Simulation summary

Task: estimate the RPBE result for the lead arsenide Pb3As2 (R-3m) (compare: elements).
Answer: RPBE equilibrium volume 32.11 Å^3/atom and energy of formation E_f at the RPBE level -0.030 eV atom⁻¹

Q: What does RPBE give for titanium nitride (compare: elements)?
A: The RPBE equilibrium volume is 9.76 Å^3/atom and the energy of formation E_f at the RPBE level is -1.522 eV atom⁻¹.
In experiments on it, the volume is 9.51 Å³/atom (diffraction) and the formation enthalpy is -337.86 kJ/mol (298 K).

Q: What does RPBE give for Zr4CN3 (R-3m) (compare: mixture)?
A: The RPBE equilibrium volume is 12.57 Å^3/atom and the energy of formation E_f at the RPBE level is -1.389 eV atom⁻¹.

Q: What does RPBE give for the hafnium tantalum nitride HfTa2N (P4/nmm) (compare: mixture)?
A: The RPBE equilibrium volume is 15.58 Å^3/atom and the energy of formation E_f at the RPBE level is -0.706 eV atom⁻¹.

Task: estimate the RPBE result for C49 HfSi2 (Cmcm) (compare: mixture).
Answer: RPBE equilibrium volume 16.71 Å^3/atom and energy of formation E_f at the RPBE level -0.522 eV atom⁻¹
Experimentally, it has a volume of 16.23 Å³/atom (diffraction).

Task: estimate the RPBE result for rock-salt scandium monosulfide (compare: structure).
Answer: RPBE equilibrium volume 18.27 Å^3/atom and energy of formation E_f at the RPBE level -1.759 eV atom⁻¹
When it is measured, the volume is 17.23 Å³/atom (diffraction) and the formation enthalpy is -2.14 eV/atom (powder, 298 K, mass-loss Knudsen effusion).

Q: What does RPBE give for CaCu9Ga2 (I41/amd) (compare: mixture)?
A: The RPBE equilibrium volume is 14.86 Å^3/atom and the energy of formation E_f at the RPBE level is -0.122 eV atom⁻¹.

Task: estimate the RPBE result for the silver bismuth telluride AgBiTe (C2/m) (compare: mixture).
Answer: RPBE equilibrium volume 52.32 Å^3/atom and energy of formation E_f at the RPBE level -0.079 eV atom⁻¹

Task: estimate the RPBE result for B82 Ni2In (compare: mixture).
Answer: RPBE equilibrium volume 14.59 Å^3/atom and energy of formation E_f at the RPBE level -0.001 eV atom⁻¹
Experiment gives Ni2In (P63/mmc) a volume of 13.56 Å³/atom (diffraction).

Task: estimate the RPBE result for the Li-Sr-Zn compound LiSr2Zn (Amm2) (compare: mixture).
Answer: RPBE equilibrium volume 36.52 Å^3/atom and energy of formation E_f at the RPBE level -0.101 eV atom⁻¹

Task: estimate the RPBE result for C15 LaRu2 (Fd-3m) (compare: mixture).
Answer: RPBE equilibrium volume 19.52 Å^3/atom, energy of formation E_f at the RPBE level -0.089 eV atom⁻¹ and RPBE max. site moment 0.00 μ_B
In experiments on LaRu2 (Fd-3m), the volume is 19.49 Å³/atom (diffraction).

Task: estimate the RPBE result for YCoAl2 (Cmcm) (compare: mixture).
Answer: RPBE equilibrium volume 18.26 Å^3/atom and energy of formation E_f at the RPBE level -0.523 eV atom⁻¹

Q: What does RPBE give for the Ba-Cu-Bi compound BaCuBi (P63/mmc) (compare: mixture)?
A: The RPBE equilibrium volume is 32.89 Å^3/atom and the energy of formation E_f at the RPBE level is -0.564 eV atom⁻¹.
In the lab, it shows a volume of 30.43 Å³/atom (diffraction).

Q: What does RPBE give for the Ti-Ta-Al compound Ti2Ta4Al7 (R-3m) (compare: mixture)?
A: The RPBE equilibrium volume is 16.75 Å^3/atom, the energy of formation E_f at the RPBE level is -0.293 eV atom⁻¹ and the RPBE max. site moment is 0.11 μ_B.

Task: estimate the RPBE result for monoclinic Nb6C5 (C2/m) (compare: mixture).
Answer: RPBE equilibrium volume 12.43 Å^3/atom and energy of formation E_f at the RPBE level -0.586 eV atom⁻¹
In the lab, it shows a volume of 12.00 Å³/atom (diffraction).

Task: estimate the RPBE result for Ti2ZnN (Cmcm) (compare: mixture).
Answer: RPBE equilibrium volume 13.13 Å^3/atom and energy of formation E_f at the RPBE level -0.956 eV atom⁻¹

Task: estimate the RPBE result for Zr6Si2O15 (Cm) (compare: elements).
Answer: RPBE equilibrium volume 11.65 Å^3/atom and energy of formation E_f at the RPBE level -2.916 eV atom⁻¹

Q: What does RPBE give for the La-Mg-Sn compound LaMgSn2 (I-42m) (compare: mixture)?
A: The RPBE equilibrium volume is 28.47 Å^3/atom and the energy of formation E_f at the RPBE level is -0.543 eV atom⁻¹.

Task: estimate the RPBE result for rock-salt zirconium nitride (compare: structure).
Answer: RPBE equilibrium volume 12.31 Å^3/atom and energy of formation E_f at the RPBE level -1.546 eV atom⁻¹
Experiment gives it a volume of 11.99 Å³/atom (diffraction) and a formation enthalpy of -87 kcal/mol (298 K).

Task: estimate the RPBE result for L12 NdPt3 (compare: structure) (remark: 4f levels left out).
Answer: RPBE equilibrium volume 18.97 Å^3/atom and energy of formation E_f at the RPBE level -0.820 eV atom⁻¹
In experiments on it, the volume is 16.72 Å³/atom (diffraction).